Simulation summary

Ti3Ag (#221)
functional: MACE-MPA-0 (machine-learned potential)
mean atomic volume: 17.1 Å3/atom
experiment: Ti3Ag (P4/mmm): volume 17.31 Å³/atom (diffraction)

chalcopyrite CuTlSe2, (001) in-plane biaxial strain of +0.75%
functional: PBE+U
mean atomic volume: 26.8 Å3/atom
experiment: unstrained CuTlSe2 (I-42d): volume 24.81 Å³/atom (diffraction)

TaNbP2 (#25)
functional: PW91
density of states within about 0.2 eV of the Fermi energy: 0.192 states/eV per atom

GaS, sheet, +2.4% biaxial strain in its plane
functional: PBE0
electron affinity (EA): 3.80 eV

ZrTiN2 (P4/mmm)
functional: DFT-PBEsol
mean atomic volume: 10.7 Å3/atom

TaSbS5 (#6)
functional: r2SCAN+rVV10
theoretical minimum direct energy gap: 0.668 eV

Bi3SbTe6, freestanding sheet, in-plane εxx = εyy = -3%
functional: DFT-PBEsol
CBM effective mass: 0.10 mₑ

HfTi2Ta3N6 (Pmm2), +0.75% uniaxial strain along [001]
functional: PW91
density of states within about 0.4 eV of the Fermi energy: 0.419 states/eV per atom

CsRbPb2Br6 (P4/mmm), on the lattice of CsRbPb2I6
functional: DFT-PBEsol
nearest-neighbor distance averaged over all atoms: 3.382 Å
mean bond length between the Br site and its 2 nearest neighbours: 3.128 Å

β-Co
functional: PBE+rVV10L
C12: 182.1 GPa
C44: 152.2 GPa
highest spin moment of any atom: 1.634 μ_B
Poisson's ratio νH in the Hill approximation: 0.295
longitudinal wave speed cL in a polycrystal: 6.315 km s⁻¹
transverse elastic wave velocity in the polycrystal: 3.403 km s⁻¹
experiment: C12 160 GPa (298 K), C44 92 GPa (298 K), Poisson's ratio 0.337 (β (fcc), 298 K); Co (P63/mmc): longitudinal speed of sound 5.88 km/s (293 K), transverse speed of sound 3.1 km/s (293 K); Co (cubic close-packed (fcc), nanocrystalline, Fm-3m): ordered moment 1.8 μB (film, 21.6 nm, for Co, 300 K, SQUID magnetometry)

Ru3Ir (Pmm2), -0.75% biaxial strain in the (010) plane
functional: DFT-r2SCAN
longest center-to-vertex distance in the Ir coordination polyhedron: 2.698 Å
strain component in the direction normal to (010): 0.396 %

hcp Ir (#194)
functional: DFT-PBE
mean atomic volume: 14.5 Å3/atom
experiment: Ir (Fm-3m): volume 14.15 Å³/atom (diffraction)